DFT results

cubic Ba₃GeSe₄ [Pm3̄m] by revPBE → G_VRH 19.73 GPa, Young's modulus (Voigt–Reuss–Hill average) 49.67 GPa, elastic constant C11 76.90 GPa, elastic constant C12 12.98 GPa, elastic constant C44 14.14 GPa
Hg2Zn6S7Se [P3m1] by SevenNet-0 (machine-learned potential) → V/N 22.2 A^3/atom
tetragonal Pb₃Hf₂TiO₉ [P4/mmm] by r2SCANh → calculated lowest direct band-gap energy E_dir 2.786 eV
monoclinic CdHg₂Te₃ [C2], ε_[100] = +0.75%, uniaxial by PET-OMAD-S (machine-learned potential) → E(ε) − E(0) 0.167 meV per atom, uniaxial stress (+ tensile, − compressive) 0.241 GPa
monoclinic Sn₃HfO₈ [P2/m] by PET-MAD-S 1.6 (machine-learned potential) → V/N 12.2 A^3/atom
titanium nitride, ε_[001] = -0.5%, uniaxial by GGA-PBE → calculated E_gap 0.00 eV [lab value: unstrained TiN (rock-salt (B1), Fm-3m): band gap 0 eV (a metal, no gap)]
rhombohedral SrAl₂TiO₆ [R32], P = 7.5 GPa by PBE+U → calculated lowest direct band-gap energy E_dir 2.043 eV
cubic double perovskite BYNO by GGA-PBEsol (remark: doubtful) → hole effective mass (harmonic mean over directions) 1.419 m0
rhombohedral Ag₂TaNbO₆ [R3̄] by r2SCAN+rVV10 → hole effective mass (harmonic mean over directions) 1.758 m0
hexagonal BaBe₃O₄ [P6̄2c] by MACE-MPA-0 (machine-learned potential) → G_VRH 68.13 GPa, Young's modulus (Voigt–Reuss–Hill average) 173.2 GPa, elastic constant C11 251.6 GPa, elastic constant C12 94.63 GPa, elastic constant C13 50.98 GPa, elastic constant C33 244.1 GPa
orthorhombic lanthanum aluminate [Imma], (001) plane strained biaxially by +1.2% by GGA-PBE → V/N 11.4 A^3/atom [lab value: unstrained LaAlO3 (Pm-3m): volume 11.11 Å³/atom (diffraction)]
hafnium disulfide, nanosheet by HSE06 → calculated lowest direct band-gap energy E_dir 2.986 eV
NaBiTi2O6 [P4mm], +1.5% biaxial strain in the (001) plane by PW91 (remark: doubtful) → CBM effective mass 0.86 m0
CsSnClI2 [Pmmm] by PBE+D3(BJ) → CBM effective mass 0.79 m0
cubic ZrNi₄In [F4̄3m] by GGA-PBE → calculated E_gap 0.00 eV
rhombohedral Ga₂Al₂AsSb₃ [R3m] by r²SCAN (remark: without LO-TO splitting) → highest-frequency Γ mode without LO–TO splitting 336 cm-1
orthorhombic YOH [Fddd] by GGA-PBEsol → calculated E_gap 2.02 eV [lab value: YOH (fcc): optical gap 3.6 eV (film, direct allowed transitions, approximate value)]
hexagonal MoSSe [P6̄m2], ε_[112̄0] = -1%, uniaxial by optB88-vdW (remark: doubtful) → CBM effective mass 0.68 m0
orthorhombic LuAgSe₂ [P2₁2₁2₁], ε_[100] = -1.2%, uniaxial by GGA-PBEsol → V/N 22.8 A^3/atom
trigonal selenium [P3₂21], (0001) plane strained biaxially by +1.6% by LDA (VWN) → calculated lowest direct band-gap energy E_dir 0.585 eV [lab value: unstrained Se (P3221): smallest direct gap 1.95 eV (at an unstated temperature)]
tetragonal CuSn₂SbBr₈ [P4mm] by GGA-PBE (remark: doubtful: it includes the strain energy of another functional's geometry) → formation enthalpy -0.49 eV/atom
Pb2SnS2Te [Immm], -4.5% biaxial strain in the (001) plane, other dimensions held by GGA-PBEsol → E(ε) − E(0) 48.20 meV per atom, average in-plane stress (σ_xx + σ_yy)/2 (tensile > 0) -6.724 GPa
tetra-auricupride (AuCu) by GGA-PBE → V/N 15.0 A^3/atom [lab value: volume 14.39 Å³/atom (diffraction)]
tetragonal indium niobate [I4̄m2], P = 15 GPa by GGA-PBEsol → calculated E_gap 1.91 eV